Computed values

Ga4As3P (P-43m) by GFN1-xTB (tight binding) (remark: without LO-TO splitting) → highest zone-center phonon frequency 289 cm⁻¹
cubic scandium nitride by LDA (remark: without LO-TO splitting) → highest zone-center phonon frequency 318 cm⁻¹ [experiment: ScN (Fm-3m): highest zone-centre phonon = 340.7 cm⁻¹ (film, spectroscopic ellipsometry)]